Computed values

| Compound | Space group | System | measured | Functional | Remark | Result |
|---|---|---|---|---|---|---|
| NiCrLa$_2$O$_6$ | R-3 | - | - | DFT-PBEsol | - | calculated band gap 0.00 eV |
| Al$_6$Ti$_3$Zr$_2$Hf | C2/m | - | - | DFT-PBEsol | - | formation energy -0.41 eV/atom |
| MgNiTh2N4 | Pmm2 | - | - | rev-vdW-DF2 | doubtful: it includes the strain energy of another functional's geometry | formation energy -1.07 eV/atom |
| LaBr$_2$ | R3m | -1.2% isotropic strain within the (0001) plane | - | HSE06+D3(BJ) | - | calculated band gap 0.00 eV |
| Hg$_3$MgTe$_4$ | P-43m | - | - | DFT-PBEsol | - | volume 34.2 Å³/atom |
| Ga$_3$InSb$_2$As$_2$ | Pm | - | - | DFT (LDA) | doubtful: it includes the strain energy of another functional's geometry | formation energy -0.16 eV/atom |
| Ba4Zn3HgAs4 | P1 | - | - | DFT-r2SCAN | without LO-TO splitting | highest zone-center phonon 174 cm-1 |
| RaCd2Bi2 | P-3m1 | - | - | DFT-r2SCAN | - | calculated band gap 0.00 eV |
| GaAl4As2P3 | I-4m2 | - | - | PET-OMAD-S (machine-learned potential) | - | shear modulus (Hill average) 40.27 GPa; Young's modulus (Hill average) 102.6 GPa; elastic constant C11 137.8 GPa; elastic constant C12 32.31 GPa; elastic constant C13 57.49 GPa; elastic constant C33 110.3 GPa |
| Sn$_4$S$_3$O$_3$ | Cm | - | - | rVV10 | - | shear modulus (Hill average) 12.62 GPa; Young's modulus (Hill average) 33.20 GPa; highest zone-centre vibration of the computed cell 510.9 cm⁻¹; Poisson's ratio (Hill average) 0.315 |
| Ga$_3$In$_2$P$_3$Se$_3$ | Pmm2 | - | - | DFT-PBEsol | - | calculated band gap 0.37 eV |
| MoHf$_3$C$_4$ | Pmmm | - | - | DFT-HSE06 | - | calculated band gap 0.00 eV |
| monoclinic GaAlIn2P3As | Cm | (010) plane strained biaxially by -1% | - | DD-r2SCANH | - | calculated band gap 1.95 eV |
| Mo$_2$CSi | Pmm2 | - | - | DFT-PBEsol | - | density of states within about 0.2 eV of the Fermi level 0.483 states/eV per atom; mean Fermi velocity 4.051 10⁵ m/s; shear modulus (Hill average) 91.44 GPa; Young's modulus (Hill average) 244.4 GPa; Drude plasma energy (mean over directions) 4.449 eV; resistivity times mean free path, ρλ (mean over directions) 12.03 10⁻¹⁶ Ω m² |
| SnPbGe4 | Imm2 | - | - | DFT-r2SCAN | without LO-TO splitting | highest zone-center phonon 271 cm-1 |
| LaSeCl | Pnma | - | - | DFT-r2SCAN | - | lowest optical phonon at the zone centre (negative if imaginary) 59.63 cm⁻¹; mean lattice thermal conductivity at 300 K 2.014 W/(m K); mean lattice thermal conductivity at 300 K with a single isotope of each element 2.031 W/(m K) |
| Zn$_2$CuPd | Fm-3m | fixed PdCuAl$_2$ cell | - | HISS | - | density of states within about 0.2 eV of the Fermi level 0.244 states/eV per atom; mean Fermi velocity 14.20 10⁵ m/s |
| wurtz-stannite GaCd$_2$AgS$_4$ | - | - | band gap 2.28 eV (single crystal, 297 K, optical absorption edge) | DFT-PBEsol | - | calculated smallest direct gap 1.017 eV |
| MnSe$_2$ | P-3m1 | fixed MnS$_2$ cell | unstrained MnSe2 (pyrite, Pa-3): ordered moment 5 μB (for Mn) | r2SCAN+rVV10 | - | density of states within about 0.2 eV of the Fermi level 0.354 states/eV per atom; mean Fermi velocity 4.736 10⁵ m/s; spin polarisation near the Fermi level 57.96 %; largest spin moment on one atom 3.234 μB |
| NbBiO$_4$ | P2/c | - | NbBiO4 (P-1): volume 13.55 Å³/atom (diffraction) | MACE-MPA-0 (machine-learned potential) | - | volume 13.6 Å³/atom |
| MgV$_5$ | Cmmm | - | - | r2SCAN+D3(BJ)-ATM | - | volume 14.1 Å³/atom |
| GaSr | C2/m | - | - | DFT-r2SCAN | - | volume 34.2 Å³/atom |
| YHBrI | P63mc | - | - | rVV10 | - | calculated band gap 3.00 eV |
| ZnMgO$_2$ | P4/mmm | [110] axis strained uniaxially by -0.5% | ZnMgO2 (alloy, P63mc): band gap 4.5 eV (film) | r2SCANh | - | calculated smallest direct gap 4.568 eV |
| HgAg$_2$GeS$_3$Te | Cm | -1.5% isotropic strain within the (001) plane | - | optPBE-vdW | without LO-TO splitting | highest zone-center phonon 341 cm-1 |
| CuAgPS$_4$ | I-4 | - | - | PET-OMAD-S (machine-learned potential) | - | volume 20.7 Å³/atom |
| ordered In0.5Ga0.25Al0.25P0.5As0.5 | Cm, no. 8 | - | - | DFT (LDA) | - | volume 23.6 Å³/atom |
| open-framework Si (Si24) | Cmcm | - | Si (Fd-3m): volume 20.02 Å³/atom (298 K, diffraction) | SevenNet-0 (machine-learned potential) | - | volume 22.0 Å³/atom |
| MgRh2In | Fm-3m | - | - | HISS | doubtful | mean Fermi velocity 9.790 10⁵ m/s |
| YInSc$_6$N$_8$ | R3m | - | - | DFT-r2SCAN | - | formation energy -1.85 eV/atom |
| ZnSbS$_3$ | C2/m | - | - | rVV10 | - | lowest optical phonon at the zone centre (negative if imaginary) 32.20 cm⁻¹ |
| Ni$_2$NbMg | P4/mmm | - | - | DFT (LDA) | doubtful | density of states within about 0.2 eV of the Fermi level 0.578 states/eV per atom; mean Fermi velocity 3.922 10⁵ m/s |